How well do first-principles methods describe NdC6N9 (Cmcm)?

Volume
- calculated, r2SCAN: 14.6 Å³/atom
- experiment: 14.31 Å³/atom (diffraction)